DFT results

HSE06 run on λ-lanthanum borate finished: calculated bandgap = 6.67 eV
HSE06 run on MgTm4C2S2Br2 in P-3m1, #164 (remark: 4f levels left out) finished: calculated bandgap = 1.36 eV
HSE06 run on ErNa3I6 in C2, #5 (remark: 4f levels left out) finished: calculated bandgap = 4.39 eV
DD-r2SCANH with spin-orbit coupling run on Zn2Be3Te5 in Cmc21 finished: calculated bandgap = 2.66 eV
r²SCAN run on Ba2SbBr in R-3m, #166 finished: calculated bandgap = 1.24 eV
r2SCANh run on Bi2Ti5Sn17O48 in C2 finished: calculated bandgap = 1.89 eV
HSE06 run on Hf2N2Po in I4/mmm, #139 finished: calculated bandgap = 0.00 eV
HSE06 run on ZnGeI4 in Cmcm finished: calculated bandgap = 2.41 eV
HSE06 run on Pb3ZrO8 in C2/c finished: calculated bandgap = 1.78 eV
r²SCAN run on VAl31Te18S30 in P1, #1 finished: calculated bandgap = 0.98 eV
HSE06 run on Fe3Mn4MgLa7O24 in R3, #146 finished: calculated bandgap = 3.33 eV
HSEsol run on Nb3Pb2CsO10 in Pmc2_1, #26 finished: calculated bandgap = 2.71 eV
r²SCAN run on Mo5As2P4 in R3m, #160 finished: calculated bandgap = 0.00 eV
HSE06 run on CoZnSe2 in I-42d, #122 finished: calculated bandgap = 3.00 eV
r²SCAN run on Sn7Ti3ScSbO16 in P1, #1 finished: calculated bandgap = 1.23 eV
DD-r2SCANH run on Mg3N2 in Ia-3 finished: calculated bandgap = 3.50 eV; vs experiment: band gap 2.8 eV